1. Si2CGe in R3m, (11-20) surface, 5.2 Å film: DFT (PBE) vacuum work function 4.80 eV
2. CoAuSb4 in P2/m, #10, (110) surface, 12.7 Å thick film: DFT (PBEsol) surface energy 0.67 J/m²
3. MoSSe in P3m1, #156, free-standing 2D crystal, layer number N = 1: r²SCAN+rVV10 (remark: doubtful) E_vac − E_VBM 5.51 eV
4. Ca2Zn2S3Se in P3m1, #156, (11-20) surface, 6.3 Å thick film: DFT (r2SCAN) (remark: doubtful: it includes the strain energy of another functional's geometry) surface energy 0.41 J/m²
5. ordered Zr0.5Ti0.5O2 in P2_12_12, #18, (010) surface, 7.7 Å thick film: DFT (r2SCAN) conduction band minimum below the vacuum level 3.74 eV
6. corundum-type indium sesquioxide, (0001) surface, 9.8 Å thick film: DFT (PBEsol) conduction band minimum below the vacuum level 5.59 eV [experimental value: In2O3 (Ia-3): electron affinity = 4.5 eV]
7. 15R-carborundum, C-site B (site 4 of 5), site fraction 1/20: DFT (PBE) (remark: doubtful: it includes the strain energy of another functional's geometry) energy of substitution 2.01 eV
8. RuCuAl2 in P4/mmm, #123, (110) surface, 10.7 Å thick film: DFT (PBE) vacuum work function 4.73 eV
9. TiMoC in P3m1, (11-20) surface, 4.5 Å film: DFT (PBE) vacuum work function 3.54 eV
10. magnesium metagermanate in C2/m, #12: HSE06@PBE calculated bandgap 4.03 eV [experimental value: MgGeO3 (Pbca): optical gap = 5.68 eV (polycrystal, 295 K, diffuse reflectance)]
11. Sr3Ti2RuO9 in P-3m1, #164: DFT (r2SCAN) bulk modulus B0 191 GPa
12. ScInAlN3 in P3m1, #156, N-site O (site 5 of 6), site fraction 1/24: DFT (LDA) calculated max. energy gap near EF 0.960 eV, calculated E_LUMO − E_HOMO 0.000 eV
13. PtInGa in F-43m, (110) surface, 11.1 Å film: DFT (PBE) surface energy 0.79 J/m²
14. stolzite (lead(II) tungstate), (001) surface, 9.2 Å thick film: DFT (PBE) E_vac − E_VBM 7.26 eV
15. RbH2ZnOI3 in Cc, #9: MACE-MPA-0 (machine-learned potential) average volume per atom 32.5 A^3/atom
16. HfSnPtSe6 in P3m1, #156, neutral Sn antisite on the Se site (site 5 of 6), 36-atom host supercell, chemical potentials taken from the elemental phases: r²SCAN+D3(BJ) formation energy 1.72 eV
17. zinc-blende Sn0.5Ge0.5, (110) surface, H-terminated 8.6 Å slab: DFT (PBEsol) centre-to-centre vertical distance between the film's highest and lowest atoms other than hydrogen 6.400 Å, shortest distance between non-H atoms 2.621 Å
18. TiCoSi in P-62m, As substituting for Si (next to 3 Co and 6 Ti), 11.1% As: DFT (PBEsol) average DOS within approximately ±0.4 eV of the Fermi level 0.766 states/eV per atom
19. ordered Ge0.5Si0.5O2 in P2_1/c, #14: hybrid DFT (HSE06) calculated bandgap 4.52 eV
20. Mg2GeSiO6 in R3, #146, neutral O vacancy (site 1 of 2), 40-atom host supercell, chemical potentials taken from the elemental phases: SevenNet-l3i5 (machine-learned potential) formation energy 5.99 eV
21. HfWC in P3m1, #156: SevenNet-0 (machine-learned potential) average volume per atom 14.4 A^3/atom
22. Pb3CdSe4 in R-3m, Al substituting for Pb (site 1 of 2), 1 in 12: DFT (PBEsol) lattice parameter along the a axis 4.223 Å, c-axis length 40.87 Å, mean dopant–neighbour distance over the 6 closest atoms 2.656 Å, relative change in volume per atom -1.810 %
23. Li2TaNbO6 in R3, #146: GW (G0W0 from PBE) calculated bandgap 5.04 eV
24. titanium disilicide, slab model of the (001) surface, thickness ≈ 9 Å, Ta substituted for the outermost Ti: DFT (PBE) ⟨dNN⟩ 2.556 Å, out-of-plane distance between the outermost atoms 6.624 Å, distance from a substituted site to the nearest host atom in the film 2.539 Å
25. La2HgPbSi2 in Imm2, #44, (010) surface, 4.6 Å thick film: DFT (LDA) (remark: doubtful) vacuum work function 3.09 eV
26. 3R-molybdenum(IV) selenide, free-standing 2D crystal, 2-layer: PBE+D3(BJ) cleavage energy Ecl 0.56 J/m²
27. AlIn2GaAs3P in Cm, #8: DFT (r2SCAN) ρ_calc 4.869 g/cm3, ⟨dNN⟩ 2.470 Å, lattice parameter along the a axis 8.219 Å, b-axis lattice constant 8.245 Å, c-axis length 5.859 Å, conventional unit-cell parameter β 90.00 °
28. BePdF6 in R-3, #148, Pd-site Cu, site fraction 1/4: PBEsol+U (remark: doubtful: the moment doesn't fit the electron count, so bands are partly filled on this k-mesh) net spin magnetisation per cell 2.87 μ_B, maximum local spin moment 1.096 μ_B
29. CsRb3IrCuC4 in P3m1, #156: DFT (PBEsol) average volume per atom 26.1 A^3/atom
30. lead monoxide in Pmn2_1, #31, free-standing 2D crystal, layer number N = 1: MACE-MPA-0+D3(BJ) (machine-learned potential) (remark: doubtful) cleavage energy Ecl 0.48 J/m²
31. GeSnO4 in Cmmm, Bi substituting for Ge, 1 in 4: DFT (r2SCAN) lattice parameter along the a axis 6.615 Å, b-axis lattice constant 6.630 Å, c-axis length 3.119 Å, mean dopant–neighbour distance over the 6 closest atoms 2.168 Å, relative change in volume per atom 6.837 %
32. K5SrCaP3 in I-4m2, #119: DFT (r2SCAN) (remark: doubtful: the cell and its end members may not have kept one structure) excess enthalpy over a mechanical mixture of I4/mmm K5Ca2P3 and I4/mmm K5Sr2P3 5.998 meV/atom